With r²SCAN, we obtain for TiSnSe(11-20) (#156) (5.0 Å thin film) (remark: doubtful) a work function of 4.00 eV.
Calculations on Pt3S2Se4(010) (#12) (11.1 Å thin film) with GGA-PBEsol yield a work function of 5.23 eV.
Calculations on the (001) surface plane of lautite (CuAsS) (#62) (10.7 Å thin film) with LDA yield a work function of 4.92 eV.
With GGA-PBEsol, we obtain for MoFe2B4(001) (#71) (18.8 Å thin film) a work function of 4.68 eV.
With GGA-PBEsol, we obtain for Mo2CSi(100) (#31) (7.5 Å thin film) a work function of 4.47 eV.
With PBE+D3(BJ), we obtain for a sheet of TaSnS4 (P2/m) (2 layers) a work function of 5.57 eV.
Calculations on a film, in (001) orientation, of GeO2 (germanium dioxide) (around 7 angstroms thick, outermost germanium swapped out for tungsten) with WC yield a work function of 3.64 eV.
With GGA-PBE, we obtain for FeB-type titanium monosilicide(100) (#62) (9.7 Å thin film) a work function of 2.95 eV.
Calculations on the (111) surface plane of Ag (silver) (#225) (7.2 Å thin film) with GGA-PBEsol yield a work function of 4.62 eV. In the lab, the (111) surface of Ag (Fm-3m) shows a work function of 4.6 eV (fcc, (111) face, 300 K, UPS secondary electron cutoff).
With r²SCAN, we obtain for the (001) surface plane of CoS2 (cobalt disulfide) (#205) (10.8 Å thin film) (remark: doubtful) a work function of 4.53 eV.
Calculations on a 2D sheet of WReS4 (#8) (number of layers: 1) with optB88-vdW yield a work function of 4.52 eV.
With GGA-PBEsol, we obtain for V2RuCoGe2(100) (#31) (9.4 Å thin film) a work function of 4.69 eV.
Calculations on CoAl6(001) (#71) (9.8 Å thin film) with GGA-PBE yield a work function of 4.13 eV.
Calculations on Ce2NiSi3(11-20) (#187) (6.0 Å thin film) with GGA-PBEsol yield a work function of 3.72 eV.
Calculations on neutral Va_{Sn} in a sheet of SnBiSbTe4 (28-atom supercell) with GGA-PBEsol (remark: doubtful) yield a work function of 5.21 eV.
With r²SCAN, we obtain for D03 trimanganese silicide(110) (8.0 Å thin film) (remark: doubtful) a work function of 4.58 eV.
Calculations on ZrWC(11-20) (#156) (4.7 Å thin film) with r²SCAN yield a work function of 3.32 eV.
Calculations on W2Ta(10-10) (#164) (11.8 Å thin film) with GGA-PBE yield a work function of 4.21 eV.
Calculations on TiSi2-type titanium digermanide(010) (4.3 Å thin film) with r²SCAN yield a work function of 4.71 eV.
Calculations on a 2D sheet of Cd2AsBr (#160) (4L) with PBE+D3(BJ) (remark: doubtful) yield a work function of 4.61 eV.
Calculations on CoNiAl2(001) (#4) (4.6 Å thin film) with GGA-PBE yield a work function of 4.61 eV.
Calculations on a sheet of HfZrSe2Te2 (Pm) (2 layers) with GGA-PBE (remark: doubtful) yield a work function of 4.37 eV.
With PBE+rVV10L, we obtain for a 2D sheet of HgSiCSe (#160) (3L) a work function of 4.10 eV.
Calculations on a film, in (001) orientation, of TaB (tantalum monoboride) (~8 Å thick) with r²SCAN yield a work function of 3.62 eV.